compound  symmetry  system  expt.  theory  remark  result
Hf3Se5S  -  Te_S in a sheet, 1 in 4  -  GGA-PBEsol  -  computed maximum bandgap in the neighbourhood of the Fermi energy 0.386 eV; computed gap between the highest occupied and lowest unoccupied levels 0.386 eV
ScInN2  Pmn2_1  neutral V_Sc, 32-atom cell  -  GGA-PBEsol  -  computed maximum bandgap in the neighbourhood of the Fermi energy 0.915 eV; computed gap between the highest occupied and lowest unoccupied levels 0.274 eV
γ-CuCl  -  Se_Cl, 1 in 16  undoped CuCl (F-43m): band gap 3.5 eV (direct, approximate)  GGA-PBEsol  -  computed maximum bandgap in the neighbourhood of the Fermi energy 0.567 eV; computed gap between the highest occupied and lowest unoccupied levels 0.000 eV
ZrS2  -  neutral S_Zr in a sheet, 36-atom cell  -  GGA-PBEsol  -  computed maximum bandgap in the neighbourhood of the Fermi energy 1.206 eV; computed gap between the highest occupied and lowest unoccupied levels 1.206 eV
WMoS3Se  P3m1  V substituting for W, 1 in 4  -  r2SCAN+D3(BJ)  -  computed maximum bandgap in the neighbourhood of the Fermi energy 0.709 eV; computed gap between the highest occupied and lowest unoccupied levels 0.000 eV
InOF  Fddd  Sn_In, 1 in 8  -  DFT-LDA  -  computed maximum bandgap in the neighbourhood of the Fermi energy 0.822 eV; computed gap between the highest occupied and lowest unoccupied levels 0.000 eV
ScBiO3  R3c  Hf_Sc, 1 in 6  -  SCAN  -  computed maximum bandgap in the neighbourhood of the Fermi energy 3.222 eV; computed gap between the highest occupied and lowest unoccupied levels 0.000 eV
C  Fd-3m  neutral H interstitial, 54-atom cell  undoped C (diamond, Fd-3m): band gap 5.5 eV (298 K)  r²SCAN  -  computed maximum bandgap in the neighbourhood of the Fermi energy 0.688 eV; computed gap between the highest occupied and lowest unoccupied levels 0.176 eV
ScBiSb2Te6  -  neutral Bi_Te (site 5 of 6) in a sheet, 20-atom cell  -  r²SCAN  doubtful: the moment doesn't fit the electron count, so bands are partly filled on this k-mesh  computed maximum bandgap in the neighbourhood of the Fermi energy 0.898 eV; computed gap between the highest occupied and lowest unoccupied levels 0.000 eV
δ-GaSe  P6_3mc  Si_Ga (site 1 of 4), 4.17% Si  GaSe (P63mc): band gap 2.3 eV (film, 3 layers, 77 K, scanning tunnelling spectroscopy)  HSE06+D3(BJ)  -  computed maximum bandgap in the neighbourhood of the Fermi energy 1.246 eV; total spin moment ms of the cell 0.997 μB; highest spin moment of any atom 0.074 μB
GeSi3O8  P2/m  -  -  HSE06@PBE  -  computed maximum bandgap in the neighbourhood of the Fermi energy 5.900 eV; computed gap between the highest occupied and lowest unoccupied levels 5.900 eV
palmierite-type Sr3P2O8  -  F_O (2-fold site), 12.5% F  -  HSE06@PBE  doubtful  computed maximum bandgap in the neighbourhood of the Fermi energy 2.278 eV
Ga3Al2P2As3  Cm  neutral As_P (next to 3 Al and 1 Ga), 30-atom cell  -  HSE06@PBE  -  computed maximum bandgap in the neighbourhood of the Fermi energy 1.786 eV; computed gap between the highest occupied and lowest unoccupied levels 1.786 eV
AsSbSTe2  -  neutral S-on-As antisite in a sheet, under +1.5% of biaxial strain in its plane, 35-atom cell  -  GGA-PBEsol  -  computed maximum bandgap in the neighbourhood of the Fermi energy 0.576 eV; computed gap between the highest occupied and lowest unoccupied levels 0.000 eV
RbMnSb  P4/nmm  under -1.5% of biaxial strain in the (001) plane (on the ordered crystal's own axes)  -  SCAN  -  computed maximum bandgap in the neighbourhood of the Fermi energy 0.852 eV; computed gap between the highest occupied and lowest unoccupied levels 0.852 eV
InAl2N3  Cmc21  -  -  GGA-PBEsol  -  computed maximum bandgap in the neighbourhood of the Fermi energy 2.107 eV; computed gap between the highest occupied and lowest unoccupied levels 2.107 eV
Cd2SSe  P-4m2  neutral S-on-Se antisite, under +3% of biaxial strain in the (001) plane, 32-atom cell  -  HSE06@PBE  -  computed maximum bandgap in the neighbourhood of the Fermi energy 1.526 eV; computed gap between the highest occupied and lowest unoccupied levels 1.526 eV
SnSiO4  P-42_1m  Bi_Sn, 1 in 4  -  revPBE  -  computed maximum bandgap in the neighbourhood of the Fermi energy 1.023 eV; computed gap between the highest occupied and lowest unoccupied levels 0.000 eV
ScInSiGeO7  P1  -  -  GGA-PBE  -  computed maximum bandgap in the neighbourhood of the Fermi energy 3.157 eV; computed gap between the highest occupied and lowest unoccupied levels 3.157 eV
BaSb2O6  P-31m  -  -  GGA-PBE  -  computed maximum bandgap in the neighbourhood of the Fermi energy 3.139 eV; computed gap between the highest occupied and lowest unoccupied levels 3.139 eV
MgCdZnO3  P3m1  -  -  HSEsol  -  computed maximum bandgap in the neighbourhood of the Fermi energy 1.789 eV; computed gap between the highest occupied and lowest unoccupied levels 1.789 eV
AlGaO3  R32  neutral V_Al, 40-atom cell  AlGaO3 (alloy, R-3c): band gap 6.45 eV (film, XPS energy-loss onset)  PBEsol+D3  -  computed maximum bandgap in the neighbourhood of the Fermi energy 3.727 eV; computed gap between the highest occupied and lowest unoccupied levels 0.000 eV
MoSe2  -  sheet  -  HSE  -  computed maximum bandgap in the neighbourhood of the Fermi energy 2.063 eV; computed gap between the highest occupied and lowest unoccupied levels 2.063 eV
omeiite (OsAs2)  Pnnm  Ir substituting for Os, under +0.5% of biaxial strain in the (010) plane, 1 in 8  undoped OsAs2 (Pnnm): optical gap 0.9 eV (300 K, direct)  r²SCAN  -  computed maximum bandgap in the neighbourhood of the Fermi energy 0.583 eV; computed gap between the highest occupied and lowest unoccupied levels 0.000 eV